Compound, Space group, Case, Theory, Remark, Result, expt.
ordered W₀.₅Mo₀.₅Se₂, -, "2D sheet, +1.5% uniaxial strain in its plane, at right angles to a shortest lattice vector, other dimensions held", DFT-PBEsol, -, lowest zone-centre optic mode frequency (negative when imaginary) 99.80 cm-1, -
manganese aluminum boride MAB phase, -, +1.2% uniaxial strain along [100], CHGNet 0.3.0 (machine-learned potential), -, energy difference ΔE with respect to the unstrained lattice 0.562 meV/atom; tension-positive uniaxial stress 1.740 GPa, -
orthorhombic Ca2Si, Pnma, +5.4% shear strain between [100] and [010], DFT-PBEsol, -, average nearest-neighbor distance 2.982 Å; shortest bond length from Ca to its first coordination sphere 2.930 Å; maximum first-shell Ca–neighbour separation r_max 3.291 Å, -
cubic HfO2, Fm-3m, -, MACE-MPA-0+D3(BJ) (machine-learned potential), -, atomic volume 10.7 Å3/atom, volume 11.15 Å³/atom (diffraction)
MgSnZnO3, Cm, at 8 GPa, PET-OMat-S (machine-learned potential), -, atomic volume 13.4 Å3/atom, -
Pb₂Hg₂SeTe₃, Pm, -, SevenNet-0 (machine-learned potential), -, modulus of rigidity (Hill average) 7.45 GPa; Hill-averaged Young's modulus 20.65 GPa, -
ordered In₀.₁₂₅Al₀.₈₇₅N, P4/mmm, +2% biaxial strain in the (001) plane, PET-MAD-S 1.6 (machine-learned potential), -, atomic volume 9.2 Å3/atom, -
SnMoS4, Cm, -, r²SCAN+D3(BJ), -, atomic volume 20.4 Å3/atom, -
Hf₄SO₇, P1, "+2% uniaxial strain along [010], other dimensions held", HSE06@PBE, -, theoretical smallest direct gap 4.815 eV, -
LiPt2S3, R-3m, -, DFT-PBEsol, -, formation energy -0.62 eV per atom, -
ordered PtSb₀.₅As₀.₅, P-6m2, -1% biaxial strain in the (0001) plane, DFT-PBE, -, theoretical E_gap 0.00 eV, -
Ga₅Al₅C₆N₂, P3m1, +5.4% shear strain between [11-20] and [1-100], DFT-PBEsol, -, average nearest-neighbor distance 1.940 Å; shortest bond length from C to its first coordination sphere 1.890 Å; maximum first-shell C–neighbour separation r_max 2.335 Å, -
Be₃CoO₄ (beryllium cobalt oxide), Amm2, -, r²SCAN+rVV10, not the ground state; doubtful: it includes the strain energy of another functional's geometry, formation energy -2.41 eV per atom, -
Rb₄ZnHgCl₈ (rubidium zinc mercury chloride), Pm, -, DFT (r2SCAN), -, atomic volume 32.2 Å3/atom, -
cesium hexafluorosilicate, Fm-3m, -, HSE06@PBE, -, theoretical E_gap 9.38 eV, -
β-silicon nitride, -, -, PBEsol+D3, -, theoretical smallest direct gap 4.170 eV, "Si3N4 (Fd-3m): band gap 4.85 eV (powder, soft X-ray emission and absorption)"
HfSnS₃Se, P3m1, +2.4% uniaxial strain along [1-100], rev-vdW-DF2, -, reciprocal of the direction-averaged inverse hole effective mass 0.319 m_e; energy difference ΔE with respect to the unstrained lattice 4.712 meV/atom; tension-positive uniaxial stress 2.679 GPa, -
TaMo₃S₈ (tantalum molybdenum sulfide), Imm2, -1% uniaxial strain along [010], r²SCAN+rVV10, -, theoretical E_gap 0.00 eV, -
ZnCdSn2O6, R3, -, PBE+D3(BJ), -, average electron effective mass 0.16 m_e, -
palladium, Fm-3m, -, DFT-PBEsol, -, atomic volume 14.6 Å3/atom, volume 14.71 Å³/atom (diffraction)
MgCdZn2O4, Cm, "+3% uniaxial strain along [010], other dimensions held", DFT-PBEsol, -, theoretical smallest direct gap 0.803 eV, -
SiSn, P3m1, at 4 GPa, DFT-PBE, -, mean density of states in a window of roughly ±0.2 eV centred on E_F 0.146 states/eV per atom, -
ThTi2O6, C2/m, +3% uniaxial strain along [001], DFT (r2SCAN), -, atomic volume 13.1 Å3/atom, unstrained ThTi2O6 (C2/m): volume 12.86 Å³/atom (diffraction)
L12 Fe₃Pt, Pm-3m, -, MEAM (force field), -, atomic volume 12.6 Å3/atom, volume 12.97 Å³/atom (diffraction)
Fe3ScC, Pm-3m, on the lattice of Fe3AlC, DFT-PBEsol, -, total magnetic moment per atom 0.00 μB per atom, -
ZrTi3Si4, Pmm2, -, DFT-PBE, -, mean density of states in a window of roughly ±0.2 eV centred on E_F 0.453 states/eV per atom, -
cadmium indium sulfide, Fd-3m, -, DFT-PBEsol, doubtful, ε_∞ (isotropic average) 7.323; mean long-wavelength refractive index 2.706, "electronic permittivity 6.5, refractive index 2.55"
Ga₂Al₂As₃Bi, Pm, +1.5% biaxial strain in the (001) plane, DFT-PBE, -, unit-cell parameter a 7.362 Å; unit-cell parameter b 4.251 Å; c-axis lattice parameter 7.241 Å; calculated density 4.888 g/cm^3; average nearest-neighbor distance 2.538 Å; shortest bond length from Ga to its first coordination sphere 2.527 Å, -
Nb₃MoS₇Se, P3m1, -, r²SCAN+D3(BJ), -, atomic volume 19.4 Å3/atom, -
Cu₂PI, P3m1, -, PBE+D3(BJ), -, formation energy 0.12 eV per atom, -
Sc₃InAl₂N₆ (scandium indium aluminum nitride), P4mm, +1.6% biaxial strain in the (001) plane, PET-MAD-S 1.6 (machine-learned potential), without LO-TO splitting, highest Γ-point phonon frequency 829 cm-1, -
Cu₂CoMnO₄ (copper cobalt manganese oxide), I-4m2, -, PET-OMat-S (machine-learned potential), doubtful: it relaxed to a cell whose proportions differ from the given one's by over 8%, modulus of rigidity (Hill average) 41.79 GPa; Hill-averaged Young's modulus 112.6 GPa; elastic modulus C11 266.9 GPa; elastic modulus C12 185.1 GPa; elastic modulus C13 92.54 GPa; elastic modulus C33 94.29 GPa, -